PBEsol predicts that Hf4 Mn1 in Ibam (-1% biaxial strain in the (001) plane) has a volume of 19.3 Å³ per atom. PBEsol predicts that ordered TiTa0.5Nb0.5Co2Al2 in Cm (-3% biaxial strain in the (001) plane) has a volume of 13.3 Å³ per atom. SevenNet-l3i5 (machine-learned potential) predicts that Bi1 Ca1 Cs1 in P4/nmm (at 3 GPa) has a volume of 39.6 Å³ per atom. r2SCAN+rVV10 gives In1 Pd3 Sc4 in R-3m a volume of 18.8 Å³ per atom. PBEsol predicts that Pb3 S1 Te4 Zn2 in R3m (at 1.5 GPa) has a volume of 26.6 Å³ per atom. PBEsol predicts that Cu1 Ga1 La1 in P63/mmc has a volume of 21.3 Å³ per atom. PBEsol+SOC gives Bi1 Ir1 Ti6 in Pm-3 (at 6 GPa) a volume of 15.8 Å³ per atom. Experimentally, VN (Fm-3m) has a volume of 8.79 Å³/atom (diffraction). rSCAN predicts that rock salt VN in Fm-3m has a volume of 8.7 Å³ per atom. PBEsol gives SrAg2SnS4 in I222 a volume of 23.1 Å³ per atom. rev-vdW-DF2 gives ordered Hf0.8Zr0.2SeTe in P3m1 a volume of 27.4 Å³ per atom. When I3 Y1 (R-3) is measured, the volume is 42.23 Å³/atom (293 K, diffraction). PBEsol predicts that I3 Y1 in P63/m has a volume of 40.6 Å³ per atom. Experiment gives Bi (R-3m) a volume of 35.39 Å³/atom (diffraction). PBEsol predicts that rhombohedral Bi in R-3m has a volume of 34.4 Å³ per atom. r2SCAN predicts that As1 B4 In2 P1 Sb4 in Cm has a volume of 20.9 Å³ per atom. Experimentally, Ba2CaCu2Tl2O8 (I4/mmm) at ambient pressure has a volume of 14.52 Å³/atom (diffraction). SG4 predicts that Tl-2212 (Ba2CaCu2Tl2O8) (at 12 GPa) has a volume of 13.1 Å³ per atom. rVV10 predicts that C6H6Te6 in P21/c has a volume of 18.7 Å³ per atom. MS-PBEl gives Ag1 Cr1 Rh6 in P4/mmm a volume of 13.9 Å³ per atom. r2SCAN predicts that Cd1 Cu2 Sb2 Sr1 in P-3m1 has a volume of 22.8 Å³ per atom. SCAN predicts that Cl4 Li1 Lu1 in I41/a has a volume of 21.6 Å³ per atom. r2SCAN+rVV10 gives Mo3 Se5 Te3 V1 in P3m1 a volume of 22.5 Å³ per atom. rSCAN gives WC-type RuB (at 6 GPa) a volume of 9.9 Å³ per atom. HSE06 predicts that Ba1 Cl1 S1 in C2/m has a volume of 30.6 Å³ per atom. MS-B86bl gives ordered ZrGa0.75Al0.25 in Pmm2 a volume of 19.5 Å³ per atom. As measured, C16H2Br2F10N4 (P-1) at ambient pressure has a volume of 12.45 Å³/atom (100 K, diffraction). HSE06+D3 predicts that C16H2Br2F10N4 in P-1 (at 4 GPa) has a volume of 10.6 Å³ per atom. HSE06 gives Ca1 Mg1 Rb2 Sb2 in P21/m a volume of 37.7 Å³ per atom. r2SCAN predicts that Sr2CoNbO6 in Fm-3m has a volume of 11.7 Å³ per atom. rev-vdW-DF2 predicts that Pt1 S2 Ta1 Te2 in P2/m has a volume of 23.1 Å³ per atom. SOGGA gives Cd2 Pb3 S8 Sn3 in Pmm2 (+1.5% uniaxial strain along [100]) a volume of 23.2 Å³ per atom. r2SCAN predicts that K1 Na1 Rb1 Sb1 in P63mc has a volume of 39.6 Å³ per atom. PET-OMat-S (machine-learned potential) predicts that Cu1 Pt3 Sn4 Sr2 in P-4m2 has a volume of 23.6 Å³ per atom. r2SCAN predicts that Bi2 Fe1 O6 in Pnnm (at 10 GPa) has a volume of 12.7 Å³ per atom. PBEsol gives V4 Zr1 in I4/m a volume of 14.8 Å³ per atom. MS1 gives Nb1 V3 in P4/nmm a volume of 14.5 Å³ per atom.